1. W$_4$Ti$_2$C$_3$Si$_3$ (P3m1): DFT (PBEsol) elastic stiffness constant C$_{33}$ 478.4 GPa, elastic stiffness constant C$_{44}$ 155.5 GPa, Poisson's ratio ν$_H$ in the Hill approximation 0.265, speed of sound (longitudinal, polycrystalline) 6.417 km/s, polycrystalline transverse sound velocity 3.626 km/s, Debye temperature from elastic constants 518.1 K
2. MgZnHg2SeTe3 (Pmm2): HSE06 hybrid DFT theoretical band gap 0.95 eV
3. TaPd$_2$ (Cmcm), biaxial ε$_∥$ = +0.8%, (001) plane: MACE-MPA-0 (machine-learned potential) (remark: doubtful; without LO-TO splitting) top zone-centre optical mode 202 cm^-1
4. Ge4SSeTe2 (R3m): DFT (PBEsol) (remark: doubtful: it relaxed to a cell whose proportions differ from the given one's by over 8%) theoretical band gap 0.08 eV
5. Pt$_2$GeSi (Fm-3m): DFT-LDA formation energy -0.18 eV per atom
6. Ba$_2$ScO$_3$ (Immm), -0.75% axial strain in the [001] direction: r2SCAN+SOC V/N 18.4 Å³ per atom
7. Ca$_3$FeCu$_2$O$_6$ (C2/m): MS-B86bl D(E) averaged from about 0.4 eV below to about 0.4 eV above E$_F$ 0.145 states/eV per atom, spin polarization near the Fermi level -19.47 %, maximum atom-resolved spin moment 2.793 μB
8. Sb$_4$S$_5$ (P2$_1$), at 2 gigapascals: N12-SX theoretical band gap 1.69 eV
9. α-cadmium(II) sulfate, P = 2 GPa: PET-OMAD-S (machine-learned potential) V/N 11.9 Å³ per atom; vs experiment: CdSO4 (Pmn21) at ambient pressure: volume = 12.12 Å³/atom (diffraction)
10. Pt$_3$Se$_4$Te$_2$ (P3m1): DFT-LDA V/N 20.5 Å³ per atom
11. SrMg$_2$Ti$_2$O$_7$ (Imm2): r2SCAN meta-GGA lattice parameter along the a axis 3.960 angstrom, cell parameter along the b axis 16.52 angstrom, c 4.071 angstrom, mass density 4.290 g/cc, ⟨d$_{NN}$⟩ 1.979 angstrom, shortest Mg–neighbor distance in the first coordination shell 2.000 angstrom
12. SiPtO$_4$ (I4$_1$md): HSE06 hybrid DFT lowest zone-centre optic mode frequency (negative when imaginary) 144.6 cm^-1
13. Cs$_2$TlVSe$_4$ (I-42m), -1.5% axial strain in the [110] direction: DFT (PBEsol) V/N 34.0 Å³ per atom
14. CdMgSSe (Pm): DFT (PBEsol) bulk modulus B$_0$ 54 GPa
15. YAl (Pm-3m): vdW-DF-C09 (remark: without LO-TO splitting) top zone-centre optical mode 239 cm^-1
16. CoCuIn$_3$ (P3m1), biaxial ε$_∥$ = +1%, (11-20) plane: DFT (PBEsol) electron-phonon coupling constant λ 0.160, electronic mean free path ℓ at 300 K 15.61 nm
17. HfV2Rh9 (P-3m1), -0.8% biaxial strain in the (0001) plane: DFT (PBEsol) V/N 13.6 Å³ per atom
18. TiPO$_4$ (Cmcm): r2SCAN meta-GGA V/N 10.7 Å³ per atom; vs experiment: volume = 11.09 Å³/atom (diffraction)
19. In$_3$Ga$_2$AlSb$_6$ (Pmm2): PET-OMat-S (machine-learned potential) (remark: without LO-TO splitting) top zone-centre optical mode 301 cm^-1
20. Cd$_2$HgSTe$_2$ (Imm2): HISS average electron effective mass 0.10 m0
21. orthorhombic SrZrO$_3$ (Pnma): DFT (PBEsol) static dielectric constant 37.4; vs experiment: static permittivity = 30 (perovskite, ceramic)
22. Fe$_2$O$_3$ (R-3c): BEEF-vdW formation energy -1.18 eV per atom; vs experiment: formation enthalpy = -824.2 kJ/mol (haematite, 298.15 K)
23. Ti$_2$TaWN$_4$ (I4/mmm): DFT-LDA (remark: doubtful: it includes the strain energy of another functional's geometry) formation energy -1.51 eV per atom
24. HgGeO3 (R-3c): DFT (PBEsol) bulk modulus B$_0$ 191 GPa
25. Rb$_2$TlTaSe$_4$ (I-42m): DFT-LDA average electron effective mass 0.94 m0
26. HgAl$_4$As$_4$Se (R3m), cell parameters taken from HgGa$_4$As$_4$Se: HSE06 hybrid DFT ⟨d$_{NN}$⟩ 2.463 angstrom, average distance from the Al site to its 4 nearest neighbors 2.469 angstrom
27. TiFeNiAl (F-43m), biaxial ε$_∥$ = +3%, (001) plane: DFT-LDA total magnetic moment per atom 0.00 μB/atom
28. Au$_2$HgGeTe$_4$ (I-42m): HISS D(E) averaged from about 0.2 eV below to about 0.2 eV above E$_F$ 0.015 states/eV per atom
29. RuAl$_2$ (Fddd), +1.5% axial strain in the [010] direction: rev-vdW-DF2 (remark: without LO-TO splitting) top zone-centre optical mode 459 cm^-1
30. BeAg2GeTe3Se (P1, No. 1), under biaxial strain of +3% in the (001) plane: HSE06 hybrid DFT theoretical band gap 1.26 eV
31. Al$_3$N$_2$Sb (P3m1): HSE06 hybrid DFT (remark: without LO-TO splitting) top zone-centre optical mode 758 cm^-1
32. MgCu$_2$SiSTe$_3$ (Cm): r2SCAN meta-GGA (remark: doubtful) average electron effective mass 0.39 m0